compound, space group, case, functional, remark, volume per atom [Å³/atom], experiment
cubic Mn2CoPb, F-43m, -, PET-OMat-S (machine-learned potential), -, 15, -
orthorhombic In3Ga5Sb5As3, Pmm2, -, PET-MAD-S 1.6 (machine-learned potential), -, 29, -
trigonal Pd2AuTe6, P-31m, "(0001) biaxial strain, ε = -1.2%", r2SCAN+rVV10, -, 25, -
beta-lead(II) oxide, Pbcm, -, PET-OMAD-S+D3(BJ) (machine-learned potential), -, 18, volume 19.30 Å³/atom (diffraction)
Zr4RuAlC2, P-6m2, at 12 GPa, r2SCAN, -, 15, -
LiGeBiSe3, Pm, -, PBEsol, -, 23, -
monoclinic lithium chromium oxide, C2/m, "(001) biaxial strain, ε = -0.75%", PBEsol, -, 8, unstrained LiCrO2 (R-3m): volume 8.76 Å³/atom (diffraction)
trigonal Hf2NiCu3AlGa, P3m1, "(0001) biaxial strain, ε = +2.25%", PET-OMat-S (machine-learned potential), -, 15, -
trigonal AgAuNiSn, P3m1, at 2.5 GPa, HSEsol, -, 17, -
La2CoNiC, P4/mmm, -, PBEsol, -, 19, -
rhombohedral GaBN2, R3m, -, HSE06, -, 9, -
triclinic C6H18N8O6S2, P-1, -, rVV10, doubtful: the cell isn't fully relaxed, 9, "volume 9.19 Å³/atom (100 K, diffraction)"
triclinic C10H5ClO3, P-1, -, r2SCAN+D3(BJ), -, 11, "volume 10.99 Å³/atom (100 K, diffraction)"
InGa3N2As2, Cmm2, -, PET-OMAD-S (machine-learned potential), -, 18, -
tetragonal Rh3Ag2In, P4/mmm, -, PBEsol, -, 16, -
monoclinic Cs2RbKCd4Sb4, C2/m, at 4 GPa, PBEsol, -, 32, -
orthorhombic SrNiPb2, Cmcm, -, r2SCAN, -, 27, -
tetragonal Sc3TaCo4, P4/mmm, "(001) biaxial strain, ε = -2%", MACE-MPA-0 (machine-learned potential), -, 15, -
trigonal VWZn, P3m1, "(11-20) biaxial strain, ε = -2%", r2SCAN, -, 14, -
monoclinic Ga4SeS3, Cm, -, PET-MAD-S 1.6+D3(BJ) (machine-learned potential), -, 22, -
hexagonal Hf4ZnGaN2, P-6m2, under uniaxial strain of +1% in the [11-20] direction, r2SCAN, -, 15, -
orthorhombic Y3In2N5, Immm, -, PBEsol, -, 14, -
Be5Fe, F-43m, spins alternating (111) planes, PBEsol, -, 8, -
tetragonal WPt4Ag3, I4/mmm, -, TM, -, 16, -